Calculated properties

PET-MAD-S 1.6 (machine-learned potential) predicts that monoclinic SiGe2Sb4 (space group No. 11) has an E_form of 0.3 eV/atom.
PET-MAD-S 1.6 (machine-learned potential) predicts that orthorhombic InAlN2 (space group No. 33) has an E_form of -0.9 eV/atom.
PBE+D3(BJ) gives monoclinic VZr2S2Se4 (space group No. 12) a magnetization M of 0.1 Bohr magnetons per atom.
PBEsol gives Ta3VO10 (space group Pm) (-1.6% biaxial strain in the (001) plane) a mean biaxial stress (tension positive) of -6.318 GPa.
PBEsol predicts that KLaMoO4 (space group P4/nmm) has a magnetization M of 0.2 Bohr magnetons per atom.
PBEsol gives orthorhombic MoFe (space group No. 67) (+2% uniaxial strain parallel to [100]) an a-axis lattice constant of 3.165 Å, a b lattice parameter of 4.142 Å, a c lattice constant of 8.138 Å, a theoretical density of 9.451 g cm⁻³, a mean nearest-neighbor separation of 2.489 Å and a smallest first-neighbour distance of molybdenum of 2.569 Å. Experiment gives unstrained MoFe (P42/mnm) a density of 9 g/cm³.
r²SCAN gives rock-salt HfN (space group No. 225) (under biaxial strain of -1% in the (001) plane) an average DOS within approximately ±0.2 eV of the Fermi level of 0.286 states/eV per atom and an average electron speed at the Fermi level of 11.34 10⁵ m/s.
WC predicts that rhombohedral HfZnO3 (space group No. 155) has a mh* (harmonic average over directions) of 1.759 mₑ.
PBE predicts that orthorhombic In4GaSb5 (space group No. 44) (-1.2% uniaxial strain parallel to [001]) has a total energy per atom referenced to zero strain of 0.574 meV/atom and a uniaxial stress σ (positive in tension) of -0.429 GPa.
HSE03 predicts that a 2D sheet of Hf3SnSSe7 has an ionization potential of 6.1 eV.
PBEsol gives tetragonal Na2SnPbI6 (space group No. 123) a mean atomic volume of 47 Å^3/atom.
revTPSS predicts that a sheet of C (-1% biaxial strain in its plane) has a total energy per atom referenced to zero strain of 7.219 meV/atom and an avg. in-plane σ2D (tension > 0) of -4.378 N/m.
vdW-DF-cx gives rhombohedral CoNiSi4 (space group No. 166) a mean atomic volume of 13 Å^3/atom.
r²SCAN predicts that hexagonal Ba3BPO3 (space group No. 194) (remark: without LO-TO splitting) has a top zone-centre optical mode of 1202 1/cm.
PBE predicts that rhombohedral Ag2TaSbO6 (space group No. 148) (shear strain of +3.6% between the [1-100] and [0001] directions) has a mean nearest-neighbor separation of 2.084 Å, a smallest first-neighbour distance of antimony of 1.999 Å and a longest center-to-vertex distance in the Sb coordination polyhedron of 2.036 Å.
PBE predicts that orthorhombic CdZnPbO4 (space group No. 51) (remark: without LO-TO splitting) has a top zone-centre optical mode of 557 1/cm.
MACE-MPA-0 (machine-learned potential) gives ZrGeO4 (space group Cmmm) a mean atomic volume of 12 Å^3/atom. Experiment gives ZrGeO4 (I41/a) a volume of 10.41 Å³/atom (diffraction).
GFN1-xTB (tight binding) gives wurtzite AlAs (in the GaAs lattice) a lowest optical-branch frequency at the BZ center (negative for an imaginary mode) of 55.58 1/cm.
PBE gives rhombohedral MgRhAs2 (space group No. 160) a theoretical density of 4.810 g cm⁻³, a mean nearest-neighbor separation of 2.421 Å, an a-axis lattice constant of 4.085 Å, a c lattice constant of 19.85 Å and a ⟨dNN⟩ (Rh site, 4-fold coordination) of 2.391 Å.
r²SCAN predicts that Cd2SSe (space group R3m) (+1.5% biaxial strain in the (0001) plane) has a conduction-band effective mass of 0.12 mₑ.
LDA gives monoclinic Sc2InGaO6 (space group No. 8) an E_form of -2.9 eV/atom.
CHGNet 0.3.0 (machine-learned potential) gives BCT-ZnO a mean atomic volume of 13 Å^3/atom. Experiment gives ZnO (P63mc) a volume of 11.80 Å³/atom (diffraction).
PBEsol predicts that orthorhombic Sc2NbVAl4Sb4 (space group No. 21) (under biaxial strain of -1.6% in the (010) plane) has a mean atomic volume of 18 Å^3/atom.
PBEsol predicts that cubic EuZn3 (space group No. 225) (in the EuAu3 lattice) has an average electron speed at the Fermi level of 2.756 10⁵ m/s and a largest on-site spin moment of 6.486 μB.